First-principles data

DFT-LDA run on Ir₃Ni [R3̄m] finished: volume = 13 Å³/atom
HSE run on Li₂AgAuAs₄ [P1] finished: calculated smallest direct gap = 0.806 eV
AM05 run on AgF (silver monofluoride), nanosheet, +1% biaxial strain in its plane finished: electron affinity = 5.8 eV
rigid-ion Morse (force field) run on Mg₂ZnO₃ [I4/mmm], +1% biaxial strain in the (100) plane finished: energy relative to the unstrained cell = 2.003 meV/atom, mean in-plane stress, positive in tension = 3.402 GPa
GAM run on L21 TiCo₂Ga finished: density of states within about 0.2 eV of the Fermi level = 0.424 states/eV per atom, mean Fermi velocity = 3.352 10⁵ m/s, spin polarisation near the Fermi level = 76.25 %, shear modulus (Hill average) = 107.5 GPa, Young's modulus (Hill average) = 265.7 GPa, elastic constant C11 = 264.7 GPa
r²SCAN+D3(BJ) run on KBe₂BO₃F₂ [R32] (remark: doubtful: it includes the strain energy of another functional's geometry) finished: formation energy = -3.1 eV/atom
GGA-PBEsol run on ScBi₂O₄Cl [P4/mmm] finished: lowest optical phonon at the zone centre (negative if imaginary) = 50.64 cm⁻¹
TASK run on SrPtPb [P213], -1.5% biaxial strain in the (001) plane finished: density of states within about 0.4 eV of the Fermi level = 0.412 states/eV per atom
PET-OMat-S (machine-learned potential) run on Au₂Ge [Fm3̄m] finished: formation energy = 0.0 eV/atom
r²SCAN run on V₂CO [P6₃/mmc] finished: bulk modulus = 271 GPa
GGA-PBEsol run on Sc4N2Te3 [Pnma], +3% uniaxial strain along [100] finished: energy relative to the unstrained cell = 4.782 meV/atom, uniaxial stress, positive in tension = 2.319 GPa
GFN1-xTB (tight binding) run on Al5As4Sb [Imm2], +3.6% biaxial strain in the (001) plane finished: volume = 23 Å³/atom
r²SCAN run on AlW₄Mo₅ [P4/mmm] finished: reflectance at 589 nm = 62.22 %, refractive index at 193 nm = 1.199
GGA-PBEsol run on ScAlO₃ (scandium orthoaluminate) [R3̄] finished: bulk modulus = 165 GPa; vs measured: ScAlO3 (orthorhombic perovskite, Pnma): bulk modulus 232 GPa (298 K)
HSE run on CaLi2Ga [Fm-3m] finished: density of states within about 0.2 eV of the Fermi level = 0.555 states/eV per atom, mean Fermi velocity = 4.778 10⁵ m/s, shear modulus (Hill average) = 13.84 GPa, Young's modulus (Hill average) = 36.02 GPa, Poisson's ratio (Hill average) = 0.301, longitudinal speed of sound in a polycrystal = 4.362 km/s
LDA (VWN)+SOC run on rock-salt hafnium monocarbide finished: density of states within about 0.2 eV of the Fermi level = 0.139 states/eV per atom
r²SCAN-L run on PtAg₂CuAl₄ [P3m1] finished: formation energy = -0.3 eV/atom
PET-OMat-S (machine-learned potential) run on CoAu3 [Pm-3m] (remark: not the ground state) finished: bulk modulus = 133 GPa
vdW-DF-cx run on Pb₂Zn₂S₃Te [Amm2], at 3 GPa finished: volume = 26 Å³/atom
r²SCAN run on Ba2MgUO6 [Fm-3m], +1% biaxial strain in the (111) plane finished: lowest optical phonon at the zone centre (negative if imaginary) = -37.35 cm⁻¹, mean electronic relative permittivity = 4.050, long-wavelength refractive index (mean over directions) = 2.013, birefringence (extraordinary less ordinary index) = -0.004
SevenNet-0 (machine-learned potential) run on Pb₂H₃Br [P3̄m1] (remark: doubtful: it relaxed to a cell whose proportions differ from the given one's by over 8%) finished: volume = 18 Å³/atom
rev-vdW-DF2 run on rhombohedral tungsten disulphide, +1% uniaxial strain along [1-100] finished: volume = 18 Å³/atom; vs measured: unstrained WS2 (R3m): volume 17.74 Å³/atom (diffraction)
r²SCAN run on TlCuSe [P6₃/mmc], on the lattice of KCuSe finished: median energy of the optical transitions = 3.209 eV
r²SCAN run on Hf₂Si₃C₅ [I4̄m2] finished: density of states within about 0.2 eV of the Fermi level = 0.051 states/eV per atom